When V₂MoO₆ [P4₂/mnm] is calculated with HSEsol, the density of states within about 0.4 eV of the Fermi level is 0.438 states/eV per atom.

When AgInSn(11-20) [R3m] (t_film = 6.7 Å) is calculated with DFT-PBEsol (remark: doubtful), the density of states within about 0.2 eV of the Fermi level is 0.381 states/eV per atom.

We ran DFT-PBEsol on the (010) surface of AgHgSI [P212121] (7.6 Å film) and found that its calculated band gap is 1.7 eV.

We ran DFT-HSE06 on the point defect N_{O} in a sheet of CrOCl (with 12.5% nitrogen) and found that its ionization potential is 7.7 eV.

We ran DFT-HSE06 on Li₂NbO₃(010) [C2/m] (t_film = 13.2 Å) and found that its ionization potential is 4.4 eV.

We ran r2SCAN+SOC on the (001) surface of SrY2F8 [C2] (10.3 Å film) (remark: doubtful: it includes the strain energy of another functional's geometry) and found that its surface energy is 0.6 J/m².

When Zn substituting for Al (site 1 of 2) in GaAl3P4 [Pmm2] (1 in 12) is calculated with DFT-PBEsol (remark: doubtful), the substitution energy is 1.4 eV.

We ran SevenNet-l3i5 (machine-learned potential) on MoRuIrO6 [P3m1] and found that its elastic constant C44 is 116.5 GPa, its Poisson's ratio (Hill average) is 0.379, its longitudinal speed of sound in a polycrystal is 6.728 km/s, its transverse speed of sound in a polycrystal is 2.973 km/s and its elastic Debye temperature is 464.2 K.

We ran MACE-MPA-0 (machine-learned potential) on Zr₈N₂O [C2/m] and found that its volume is 18 Å³ per atom.

We ran DFT-r2SCAN on IrPtSn₄ [P4/mmm] and found that its density of states within about 0.2 eV of the Fermi level is 0.226 states/eV per atom.

When the neutral point defect W_{Mo} in a sheet of ordered W₀.₅Mo₀.₅SeTe (relative to the pure elements, supercell of 36 atoms) is calculated with r2SCAN+SOC (remark: doubtful: it includes the strain energy of another functional's geometry), the formation energy is 0.6 eV.

We ran DFT-r2SCAN on Co₄PdAl₅(101) [P4/mmm] (t_film = 5.5 Å) and found that its surface energy is 2.3 J/m².

When FeCo₃Al₄ [P4/mmm] is calculated with PBEsol+DMFT, the largest lasting moment of a d shell in the paramagnet is 0.482 μB and the largest instantaneous moment of a d shell is 1.687 μB.

We ran DFT-PBEsol on BaCdBiF(100) [P4/nmm] (t_film = 9.3 Å) and found that its surface energy is 0.5 J/m².

When Ba₅Mg₄Ga [P4/mmm] is calculated with PET-OMAD-S (machine-learned potential) (remark: without LO-TO splitting), the highest zone-center phonon frequency is 154 cm⁻¹.

We ran BLYP on Ti₇Al₆ [R-3m] and found that its density of states within about 0.4 eV of the Fermi level is 0.877 states/eV per atom.

We ran DFT-PBEsol on ordered CdS₀.₆₂₅Se₀.₁₂₅Te₀.₂₅ [Pmm2] and found that its volume is 27 Å³ per atom.

We ran DFT-HSE06 on the (11-20) surface of Ti6NO2 [P-31m] (7.7 Å film) (remark: doubtful: it includes the strain energy of another functional's geometry) and found that its surface energy is 2.8 J/m².

We ran DFT (LDA) on Cs2Rh2SeS3 [Cm] (remark: doubtful: it includes the strain energy of another functional's geometry) and found that its formation energy is -1.0 eV per atom.

We ran DFT-r2SCAN on Ag substituting for Ru in La2RuCo3 [P63/mmc] (1 in 6) and found that its lattice constant a is 5.172 Å, its lattice constant c is 8.608 Å, its mean distance from the doped site to its 6 nearest neighbours is 2.703 Å and its change in volume per atom is 0.575 %.

We ran DFT-r2SCAN on CsRb2CdF5 [Immm] and found that its shear modulus (Hill average) is 14.39 GPa, its Young's modulus (Hill average) is 38.21 GPa, its Poisson's ratio (Hill average) is 0.327, its longitudinal speed of sound in a polycrystal is 3.530 km/s, its transverse speed of sound in a polycrystal is 1.788 km/s and its elastic Debye temperature is 216.4 K.

We ran MS-B86bl on ordered Nb₃Sn₀.₅Ge₀.₅C [Amm2] and found that its calculated band gap is 0.0 eV.

When Ag substituting for Pt (next to 8 Pt, 2 Sb and 2 Zn) in Pt6ZnSb [P4/mmm] (1 in 24) is calculated with DFT-PBEsol, the density of states within about 0.4 eV of the Fermi level is 0.456 states/eV per atom.

When a neutral Ge vacancy (site 4 of 14) in Ge7Si [Pm] (32-atom cell, Si-rich) is calculated with r2SCAN-L (remark: doubtful: it includes the strain energy of another functional's geometry), the formation energy is 2.2 eV.

When the (101) surface of HfNb2Si2 [P4/mbm] (10.8 Å film) is calculated with DFT-PBEsol, the density of states within about 0.2 eV of the Fermi level is 0.567 states/eV per atom.

We ran PET-OMAD-S (machine-learned potential) on the point defect In_{Sn} in ZnSnPSb [I2₁2₁2₁] (1 of 8 replaced) and found that its substitution energy is 0.0 eV.

We ran DFT-r2SCAN on ordered Mg₀.₂₅Hg₀.₇₅Te [R3m] and found that its formation energy is -0.4 eV per atom.

We ran DFT-HSE06 on the point defect Gd_{Sc} in B1 ScS (1 of 16 replaced) (remark: doubtful: it includes the strain energy of another functional's geometry) and found that its substitution energy is 0.1 eV.

In experiments on bulk Ni2TlSe2 (I4/mmm), the band gap is 0 eV (metallic, no gap). When Ni₂TlSe₂(101) [I4/mmm] (t_film = 3.7 Å) is calculated with DFT (LDA), the calculated band gap is 0.0 eV.

We ran DFT-HSE06 on the point defect Ti_{V} in VRuRhZn [F-43m] (1 of 8 replaced) and found that its density of states within about 0.4 eV of the Fermi level is 0.127 states/eV per atom.

When tetragonal Ru₂Si₃ is calculated with DFT-PBEsol, the formation energy is -0.7 eV per atom.

When the point defect Ga_{Zn} (site 1 of 3) in Sc₂Zn₃O₆ [R3m] (1 of 9 replaced) is calculated with DFT-HSE06, the calculated widest gap near the Fermi level is 3.440 eV and the calculated gap between filled and empty levels is 0.000 eV.